PBE gives HfZrO4 (space group I-4m2) a volume of 14.5 Å^3/atom. MACE-MPA-0 (machine-learned potential) predicts that Ti2ZrMoSi4 (space group Pm) has a bulk elastic modulus of 156 GPa. PET-OMAD-S (machine-learned potential) gives W2MoGeSi5 (space group Fmm2) (+2.4% biaxial strain in the (001) plane) an elastic strain energy of 20.61 meV per atom and an avg. in-plane stress (+ = tension) of 9.849 GPa. PBE+D3(BJ) gives Ru2ClBr5 (space group Amm2) (-1.5% strain applied along the [100] axis) a unit-cell parameter a of 5.708 Å, a b lattice parameter of 11.13 Å, a unit-cell edge length c of 6.342 Å, a crystallographic density Dx of 5.250 g/cc, an average nearest-neighbor distance of 2.446 Å and a min. Br–1NN distance of 2.484 Å. PBEsol gives an isolated sheet of SnSeTe (remark: doubtful) a WF of 4.96 eV. PBEsol gives InPO4 (space group Pnma) an average electron effective mass of 0.39 m0. rVV10 gives PtNi3GeSi3 (space group Pm) (-0.8% equibiaxial strain in (001)) a volume of 13.7 Å^3/atom. HSE06@PBE predicts that SnSi7Ge8 (space group Pm) (remark: doubtful: the step to a band edge, which was taken from another method's bands, may not hold here) has a calculated energy gap of 0.79 eV. PBE predicts that SnCd3O4 (space group P3m1) has a D(E) averaged from about 0.2 eV below to about 0.2 eV above EF of 0.153 states/eV per atom. MACE-MPA-0 (machine-learned potential) gives PtPd2Ni3Si3 (space group Pm) (+2% equibiaxial strain in (001)) a volume of 13.3 Å^3/atom. optB88-vdW gives CdHgSe2 (space group P3m1) (+1.2% strain applied along the [1-100] axis) a min. optical phonon freq. at Γ (imag. as negative) of 26.78 cm^-1. r2SCAN gives YGaO3 (space group R32) (in the YAlO3 lattice) (remark: without LO-TO splitting) a highest optical phonon frequency at Γ of 699 cm^-1. optB88-vdW gives NiAs-type MoN (space group P6_3/mmc) (at p = 10 GPa) a volume of 9.9 Å^3/atom. In the lab, MoN (P63mc) at ambient pressure shows a volume of 10.01 Å³/atom (diffraction). HSE06@PBE predicts that paraelectric LiNbO3 (-3% equibiaxial strain in (11-20)) has a calculated minimum direct band gap of 4.482 eV. As measured, unstrained LiNbO3 (R3c) has a smallest direct gap of 4.12 eV (optical absorption). PBEsol gives NaVO2 (space group C2/m) (-1% equibiaxial strain in (001)) a D(E) averaged from about 0.4 eV below to about 0.4 eV above EF of 0.531 states/eV per atom, a maximum spin magnetic moment on a single atom of 1.435 Bohr magnetons, an elastic strain energy of 1.884 meV per atom and an avg. in-plane stress (+ = tension) of -2.716 GPa. Experimentally, unstrained NaVO2 (C2/m) has an ordered moment of 0.98 μB (powder, for V). AM05 gives a sheet of InGaSeTe (remark: doubtful) an ionisation energy of 4.93 eV.